compound & symmetry & case & theory & remark & result & observed \\
\hline
MnZnOTe & P3m1, no. 156 & - & SevenNet-l3i5 (machine-learned potential) & without LO-TO splitting & ω$_{max}$(Γ) 468 cm^-1 & - \\
SnGeO$_4$(110) surface & I4$_1$md, no. 109 & t$_{film}$ = 7.0 Å & HSE06@PBE & - & calculated minimum direct band gap 3.245 eV & - \\
MgZnO$_2$ & C2/m, no. 12 & - & PET-OMAD-S (machine-learned potential) & - & volume 9.5 A^3/atom & - \\
fcc Ni & - & substitutional Cd impurity, on 1 of 27 sublattice sites & DFT-PBEsol & - & lattice parameter a 3.496 angstrom; avg. dopant–NN distance (12 neighbors) 2.529 angstrom; relative change in volume per atom 2.780 % & - \\
MoSSe & P-6m2 & Fe substituting for Mo (next to 6 Se), 1 in 8 & MACE-MPA-0 (machine-learned potential) & doubtful: it includes the strain energy of another functional's geometry & substitutional energy 1.99 eV & - \\
kochkarite (PbBi4Te7) & P-3m1 & neutral Bi-on-Te antisite (site 3 of 4), 36-atom cell, from the pure elements & DFT (LDA) & doubtful: it includes the strain energy of another functional's geometry & E$_{form}$ 0.83 eV & - \\
Sb2Se3 & Pnma & - & r2SCAN+D3(BJ) & doubtful: the k-points may have missed a band edge, or a crossing of bands & electron effective mass 0.55 m_0 & electron mass = 2.2 m_e \\
In$_5$AlP$_6$ & P3m1, no. 156 & neutral P monovacancy (site 1 of 6), 36-atom simulation cell & DFT-PBE & doubtful & total spin magnetic moment of the cell 0.333 Bohr magnetons; largest local spin magnetic moment μ$_{spin}$ 0.035 Bohr magnetons & - \\
Li2AgCl3 & Immm & (010) surface, 13.1 Å film & PET-OMat-S (machine-learned potential) & - & surface energy γ 0.11 J/m^2 & - \\
rutile SnO$_2$(001) surface & P4$_2$/mnm, no. 136 & t$_{film}$ = 6.5 Å & r2SCAN+rVV10 & - & calculated minimum direct band gap 1.151 eV & bulk SnO2 (rutile, P42/mnm): band gap = 3.5 eV \\
Al2 Ga1 In1 Sb4 & Pm & - & PET-OMat-S (machine-learned potential) & - & Debye characteristic temperature from elastic data 236.3 K & - \\
PtSeTe(11$\bar{2}$0) surface & P3m1, no. 156 & t$_{film}$ = 3.9 Å & DFT-PBEsol & - & electronic density of states near the Fermi level (within about 0.2 eV) 0.471 states/eV per atom & - \\
Nb$_2$WCrN$_2$(110) surface & P4mm, no. 99 & t$_{film}$ = 8.7 Å & DFT-r2SCAN & doubtful & E$_{vac}$ − E$_F$ 3.79 eV & - \\
HfTaSi(110) surface & Fmmm, no. 69 & t$_{film}$ = 8.9 Å & DFT-PBE & - & surface energy γ 2.38 J/m^2 & - \\
LaCrAsS & P4/nmm, no. 129 & - & DFT-PBE & - & electronic density of states near the Fermi level (within about 0.4 eV) 0.252 states/eV per atom; largest local spin magnetic moment μ$_{spin}$ 3.563 Bohr magnetons & - \\
Zr3Si3N8 & R-3m & - & rSCAN & - & electronic density of states near the Fermi level (within about 0.4 eV) 0.045 states/eV per atom & - \\
CdCl$_2$ & - & neutral Cd monovacancy in a sheet, +0.8% in-plane biaxial strain, 36-atom supercell & DFT-PBEsol & - & E$_{vac}$ − E$_F$ 7.94 eV & - \\
InSb-I & - & - & DFT-PBE & - & formation enthalpy -0.12 eV atom⁻¹ & formation enthalpy = -31 kJ/mol (298 K, thermochemical tables) \\
zinc-blende SnC & - & - & optB88-vdW & - & volume 16.7 A^3/atom & - \\
W2Mo2S7Te & P3m1 & - & rVV10 & - & calculated energy of the lowest unoccupied state relative to the highest occupied state 0.029 eV & - \\
W$_2$SeTe$_3$ & Pm, no. 6 & neutral Se monovacancy (site 1 of 2), 24-atom simulation cell, with respect to the elemental phases & rev-vdW-DF2 & doubtful: it includes the strain energy of another functional's geometry & E$_{form}$ 3.46 eV & - \\
Be$_3$LaYAs$_4$ & P$\bar{6}$m2, no. 187 & - & DFT-PBEsol & - & formation enthalpy -0.50 eV atom⁻¹ & - \\
HfTiN$_2$ & Pmmn, no. 59 & - & MACE-MPA-0 (machine-learned potential) & - & volume 10.6 A^3/atom & - \\
In4GaP3As2 & Cm & neutral Ga-on-P antisite (site 2 of 3), 30-atom cell, from the pure elements & PBEsol+D3(BJ) & doubtful: it includes the strain energy of another functional's geometry & E$_{form}$ 2.08 eV & - \\